r2SCAN meta-GGA predicts that B5AlN4P2 [R3] has a calculated direct band gap of 2.939 eV.
DFT (PBEsol) predicts that Rb2Ag2HfTe4 [C2/m] (remark: doubtful: it includes the strain energy of another functional's geometry) has a formation energy from the elements of -0.71 eV/atom.
r2SCAN+D3(BJ) gives HfSe3 [P21/m] (-0.75% uniaxial strain along [010]) a V/N of 23.3 A^3/atom.
vdW-DF2 predicts that MnRuBr6 [C2/m] (remark: doubtful: it includes the strain energy of another functional's geometry) has a formation energy from the elements of -0.69 eV/atom.
vdW-DF3-opt1 predicts that rock-salt GaTe [Fm-3m] has a density of electronic states g(E) within roughly 0.2 eV on either side of the Fermi level of 0.406 states/eV per atom and an average Fermi velocity of 11.29 10⁵ m/s.
r2SCAN meta-GGA gives AlB2-type MnB2 [P6/mmm] (remark: not the ground state) a theoretical density of 5.344 g/cm^3, an average distance from each atom to its closest neighbor of 1.920 angstrom, a unit-cell parameter a of 2.987 angstrom, a lattice constant c of 3.078 angstrom and an average of the 12 shortest interatomic distances from the Mn site of 2.312 angstrom. Experimentally, it has a density of 5.3 g/cm³ (hexagonal, 298 K) and a = 3.007, c = 3.037 Å (AlB2 type).
DFT (PBEsol) gives PtPdSb4 [P4/mmm] a density of electronic states g(E) within roughly 0.4 eV on either side of the Fermi level of 0.325 states/eV per atom.
HSE06 hybrid DFT predicts that Mn5Au [P-62m] (remark: doubtful) has a V/N of 17.4 A^3/atom.
r2SCAN+D3(BJ)-ATM gives C16H12Te2 [P21] a formation energy from the elements of 0.02 eV/atom.
DFT (PBEsol) predicts that In2GaAl2As5 [I-4m2] (remark: without LO-TO splitting) has a highest optical phonon frequency at Γ of 364 1/cm.
GAM predicts that Mo4IrRhCu2 [P4/mmm] (-1.5% biaxial strain in the (001) plane) has a V/N of 14.2 A^3/atom.
LDA (VWN) gives YHCl2 [P63/mmc] a direction-averaged hole mass mh (harmonic mean) of 1.916 m_0.
r2SCAN meta-GGA predicts that V3SnO8 [P2] (+0.75% biaxial strain in the (100) plane) has a density of electronic states g(E) within roughly 0.4 eV on either side of the Fermi level of 0.275 states/eV per atom, a spin polarization ratio near the Fermi energy of 99.75 %, a highest spin magnetic moment among all atomic sites of 1.182 Bohr magnetons, a strain-induced change in total energy of 1.040 meV/atom and a ⟨σ∥⟩ (tension positive) of 2.380 GPa.
DFT (PBEsol) predicts that PdAuAg2Ga6 [P2] has a R at 589 nm of 75.14 %, an index of refraction at 589 nm of 2.169, an extinction coefficient at 589 nm of 4.985, an index of refraction at 193 nm of 0.776 and an extinction coefficient at 193 nm of 1.883.
PET-OMat-S (machine-learned potential) predicts that Ca2Cu [Pnma] has a formation energy from the elements of -0.07 eV/atom.
HSE06 hybrid DFT predicts that CoPt2In3 [P-3m1] has a magnetic moment per atom of 0.32 Bohr magnetons per atom.
r2SCAN+rVV10 predicts that MgSnSeTe [P3m1] has a V/N of 31.6 A^3/atom.
HSE06 hybrid DFT gives Cs2Mg2Zn6As3P3 [C2] (C2 order with 67% unlike pairs) a formation energy from the elements of -0.49 eV/atom.
DFT-LDA gives wurtzite LiBr [P63mc] a lowest zone-centre optic mode frequency (negative when imaginary) of 42.34 1/cm, an average high-frequency dielectric constant of 2.953, a directionally averaged long-wavelength refractive index of 1.718 and a birefringence Δn (ne − no) of 0.013. As measured, LiBr (Fm-3m) has an electronic permittivity of 3.2 (from n squared). As measured, LiBr (cubic, Fm-3m) has a refractive index of 1.784 (at 589 nm).
DFT (PBEsol) gives MgPb3S2SeTe [I4mm] (+0.8% uniaxial strain along [110]) a V/N of 27.2 A^3/atom.
PBE0@PBE gives WSO6 [Cmmm] a calculated direct band gap of 3.517 eV.
r2SCAN+D3(BJ) gives SbGaSe2Te [R3m] (at 8 GPa) (remark: doubtful: the average over energy may be far from the value at the Fermi level itself, and can even change the other way) a density of electronic states g(E) within roughly 0.2 eV on either side of the Fermi level of 0.238 states/eV per atom.
HSE06 hybrid DFT predicts that ScCa2TaO6 [Fm-3m] (on the lattice of ScPb2TaO6) (remark: doubtful) has a direction-averaged hole mass mh (harmonic mean) of 1.277 m_0.
DFT-LDA gives NbMoRuCo [F-43m] a density of electronic states g(E) within roughly 0.2 eV on either side of the Fermi level of 1.524 states/eV per atom, an average Fermi velocity of 1.921 10⁵ m/s, a spin polarization ratio near the Fermi energy of -19.59 % and a highest spin magnetic moment among all atomic sites of 0.211 Bohr magnetons.
evGW@r2SCAN predicts that CsSnI3 [Cmcm] has a calculated bandgap energy of 3.13 eV.
HSE06 hybrid DFT gives Hf4Sb2AsP [P-3m1] a V/N of 21.0 A^3/atom.
PET-MAD-S 1.6 (machine-learned potential) gives tetragonal PdF2 (started as rutile) a formation energy from the elements of -1.25 eV/atom. When it is measured, the formation enthalpy is -495 kJ/mol (at 298 K, by solution calorimetry).
r2SCAN meta-GGA predicts that Ti5CoZn4 [P4/mmm] has a density of electronic states g(E) within roughly 0.2 eV on either side of the Fermi level of 0.631 states/eV per atom, a GH of 29.85 GPa, a Young's modulus (Voigt–Reuss–Hill average) of 83.45 GPa, a C11 of 171.0 GPa, a C12 of 121.9 GPa and a C13 of 121.4 GPa.
PBEsol+D3 predicts that HgBH5 [C2/c] has a calculated bandgap energy of 0.49 eV.
DFT-LDA predicts that 21H-SiC (+3% biaxial strain in the (0001) plane, other dimensions held) has a calculated bandgap energy of 1.45 eV. In experiments on unstrained SiC (α, P63mc), the band gap is 3.1 eV (300 K).
vdW-DF-C09 gives MgTi3Fe4 [R-3m] a density of electronic states g(E) within roughly 0.2 eV on either side of the Fermi level of 0.929 states/eV per atom, a spin polarization ratio near the Fermi energy of -69.77 % and a highest spin magnetic moment among all atomic sites of 0.845 Bohr magnetons.
HSE06 hybrid DFT gives SrCaPd2In4Si2 [C2] a density of electronic states g(E) within roughly 0.2 eV on either side of the Fermi level of 0.217 states/eV per atom.